zircon (ZrSiO4)
functional: r²SCAN+D3(BJ)
remark: without LO-TO splitting
highest-frequency Γ mode without LO–TO splitting: 1020 cm-1
observed: highest zone-centre phonon = 1008 cm⁻¹ (zircon, tetragonal, Raman spectroscopy)

TiS3 (titanium trisulfide) (Cmcm)
functional: GFN1-xTB (tight binding)
remark: doubtful: it relaxed to a cell whose proportions differ from the given one's by over 8%; without LO-TO splitting
highest-frequency Γ mode without LO–TO splitting: 508 cm-1
observed: TiS3 (monoclinic, P21/m): highest zone-centre phonon = 556 cm⁻¹ (300 K, Raman spectroscopy)

Mg2Sc2MoWO8 (C2/m), -1.5% uniaxial strain parallel to [010]
functional: DFT-PBEsol
remark: not the ground state; without LO-TO splitting
highest-frequency Γ mode without LO–TO splitting: 664 cm-1

stannite-type Cu2HgSnS4
functional: DFT-PBEsol
remark: without LO-TO splitting
highest-frequency Γ mode without LO–TO splitting: 337 cm-1

Cs2Ta2TeSSe4 (P1)
functional: DFT-PBEsol
remark: without LO-TO splitting
highest-frequency Γ mode without LO–TO splitting: 361 cm-1

ZrRuAg2 (P4/mmm)
functional: PET-OMat-S (machine-learned potential)
remark: without LO-TO splitting
highest-frequency Γ mode without LO–TO splitting: 200 cm-1

Ba2Ag2S2Se (C2/m), under biaxial strain of +3% in the (001) plane, other dimensions fixed
functional: DFT-r2SCAN
remark: without LO-TO splitting
highest-frequency Γ mode without LO–TO splitting: 198 cm-1

ZrTeS4 (P2/m), [100], [010] shear strain component = +5.4%
functional: rVV10
remark: without LO-TO splitting
highest-frequency Γ mode without LO–TO splitting: 303 cm-1

La2CuNiSb2 (P-6m2)
functional: PET-OMat-S (machine-learned potential)
remark: without LO-TO splitting
highest-frequency Γ mode without LO–TO splitting: 207 cm-1

Ba3TaN3 (Cmcm)
functional: DFT-PBEsol
remark: without LO-TO splitting
highest-frequency Γ mode without LO–TO splitting: 765 cm-1

CuBiS2 (Pnma), -0.8% uniaxial strain along [001]
functional: DFT-PBEsol
remark: without LO-TO splitting
highest-frequency Γ mode without LO–TO splitting: 325 cm-1

K6O2Se (P-31m)
functional: DFT-PBEsol
remark: without LO-TO splitting
highest-frequency Γ mode without LO–TO splitting: 295 cm-1

Mg2Cd3SSe4 (R3m), +1.5% equibiaxial strain in (0001)
functional: DFT-r2SCAN
remark: without LO-TO splitting
highest-frequency Γ mode without LO–TO splitting: 324 cm-1

In2O3 (Pbcn), -3% biaxial strain in the (010) plane
functional: DFT-PBEsol
remark: without LO-TO splitting
highest-frequency Γ mode without LO–TO splitting: 630 cm-1
observed: unstrained In2O3 (cubic bixbyite, Ia-3): highest zone-centre phonon = 628 cm⁻¹ (powder, 300 K, Raman scattering)

CaNbOsGa (F-43m)
functional: DFT-r2SCAN
remark: without LO-TO splitting
highest-frequency Γ mode without LO–TO splitting: 283 cm-1

ordered PtSe1.2Te0.8 (P3m1), +2.25% uniaxial strain parallel to [11-20]
functional: r²SCAN+D3(BJ)
remark: without LO-TO splitting
highest-frequency Γ mode without LO–TO splitting: 209 cm-1

Ta2Mo (P4/nmm)
functional: GAM
remark: without LO-TO splitting
highest-frequency Γ mode without LO–TO splitting: 252 cm-1

AlNb2Mo3 (Cmmm)
functional: MACE-MPA-0 (machine-learned potential)
remark: without LO-TO splitting
highest-frequency Γ mode without LO–TO splitting: 267 cm-1

InAlAsSb (Pmm2)
functional: B3LYP
remark: without LO-TO splitting
highest-frequency Γ mode without LO–TO splitting: 335 cm-1

Ga4AlN2As3 (R3m)
functional: PET-OMat-S (machine-learned potential)
remark: without LO-TO splitting
highest-frequency Γ mode without LO–TO splitting: 661 cm-1

HfAuLi2 (F-43m), constrained to the HfAuZn2 lattice
functional: DFT-HSE06
remark: without LO-TO splitting
highest-frequency Γ mode without LO–TO splitting: 390 cm-1

Mg2CdZnO4 (Cm)
functional: DFT-PBEsol
remark: without LO-TO splitting
highest-frequency Γ mode without LO–TO splitting: 557 cm-1

GaAl3As2PSb (Pm), under biaxial strain of +1% in the (001) plane, other dimensions fixed
functional: DFT-PBEsol
remark: without LO-TO splitting
highest-frequency Γ mode without LO–TO splitting: 397 cm-1

MnCo3 (Pm-3m)
functional: DFT-HSE06
remark: without LO-TO splitting
highest-frequency Γ mode without LO–TO splitting: 300 cm-1